Simulation summary

SnFeNbLi [F-43m, cubic], +0.5% biaxial strain parallel to (001) | r2SCAN meta-GGA | volume 14.4 Å³ per atom
Pb4CdTe5 [I4/mmm, tetragonal] | MACE-MPA-0 (machine-learned potential) | volume 34.2 Å³ per atom
Al6Se5S [P3m1, trigonal] | rev-vdW-DF2 | volume 24.5 Å³ per atom
LiS8 [Cm, monoclinic], P = 1.5 GPa | PET-MAD-S 1.6 (machine-learned potential) | volume 21.7 Å³ per atom
Ta2ScLuO8 [P2, monoclinic] | MACE-MPA-0 (machine-learned potential) | volume 12.3 Å³ per atom
ZnMnF4 [Pnc2, orthorhombic] | HSE06 hybrid DFT (remark: not the ground state) | volume 12.3 Å³ per atom
AgNiB2Br8 [P-3m1, trigonal] | DFT (PBEsol) | volume 25.4 Å³ per atom
vysotskite (palladium(II) sulfide), uniaxial strain ε = +2.4% along [100] | HSE06 hybrid DFT | volume 17.3 Å³ per atom [experiment: unstrained PdS (P42/m): volume 17.07 Å³/atom (diffraction)]
Ba2CuO2F2 [I4/mmm], at 8 GPa | DFT (PBEsol) | volume 14.5 Å³ per atom
Cu5Sn2S7 [C2, monoclinic] | r2SCAN meta-GGA | volume 19.5 Å³ per atom [experiment: volume 19.59 Å³/atom (293 K, diffraction)]
CdCaOS [P6_3mc, hexagonal], uniaxial strain ε = +1% along [0001] | HSE06 hybrid DFT | volume 19.8 Å³ per atom
monoclinic benzene (C6H6) [P2_1/c, monoclinic] | PET-OMat-S+D3(BJ) (machine-learned potential) | volume 9.3 Å³ per atom [experiment: volume 8.51 Å³/atom (296 K, diffraction)]